Benchmark for MgLa4Co (F-43m)

### Lattice constant a
| source | value | notes |
|---|---|---|
| r2SCAN | 14.18 Å | calculated |
| PBE | 14.21 Å | calculated |
| lab | 14.284 Å | X-ray diffraction |